Calculated properties

[HSE06@PBE] WTe2, 2D sheet: theoretical lowest direct bandgap = 1.839 eV
[HSE06] Cu2GaAlO4 (P-3m1), on the lattice of Cu2InAlO4: theoretical lowest direct bandgap = 3.401 eV
[HSE06@PBE] Cs2AgSbBr6 double perovskite: theoretical lowest direct bandgap = 2.712 eV
[PBE0@PBE] palmierite-type Sr3P2O8, under biaxial strain of +1.6% in the (0001) plane, other dimensions fixed: theoretical lowest direct bandgap = 8.496 eV
[rev-vdW-DF2] LaNbO4 (I4_1/a): theoretical lowest direct bandgap = 4.237 eV; vs observed: LaNbO4 (C2/c): optical gap = 4.35 eV (from a fit that allows for excitons, at an unstated temperature, by diffuse reflectance, on a powder)
[PBE+D3(BJ)] WSSe (Cm): theoretical lowest direct bandgap = 1.343 eV; vs observed: WSSe (alloy, P63/mmc): optical gap = 1.77 eV (1 layer, micro-photoluminescence peak)
[rev-vdW-DF2] Bi3SbTe6 (Pm): theoretical lowest direct bandgap = 0.200 eV
[HSE06@PBE] Al3P2As (P3m1): theoretical lowest direct bandgap = 3.245 eV
[PBE] rock-salt GaN (Fm-3m), at 10 gigapascals: theoretical lowest direct bandgap = 3.302 eV; vs observed: GaN (wurtzite, P63mc) at ambient pressure: band gap = 3.4 eV (optical)
[HSE06@PBE] InBr (Cmcm), at 1.5 GPa: theoretical lowest direct bandgap = 1.620 eV; vs observed: InBr (Cmcm) at ambient pressure: smallest direct gap = 2.33 eV (2 K, polarised reflection)
[PBE] beta-Si3N4 (P63/m), +1% biaxial strain in the (0001) plane: theoretical lowest direct bandgap = 4.544 eV; vs observed: unstrained Si3N4 (Fd-3m): band gap = 5.05 eV
[GW (G₀W₀@PBE)] Y2SeTe2 (P-6m2), at the lattice parameters of Y2STe2: theoretical lowest direct bandgap = 2.351 eV
[PBE0@PBE] ordered MoSe0.25Te1.75 (P3m1): theoretical lowest direct bandgap = 1.810 eV
[GLLB-SC] Ge2N2O (Cmc21): theoretical lowest direct bandgap = 4.905 eV
[HSE06@PBE] NaLiB2O4 (I-4), uniaxial strain ε = -1.2% along [110]: theoretical lowest direct bandgap = 8.597 eV
[GFN1-xTB (tight binding)] GeSi6C7 (I-4m2), -1% biaxial strain in the (100) plane: theoretical lowest direct bandgap = 2.058 eV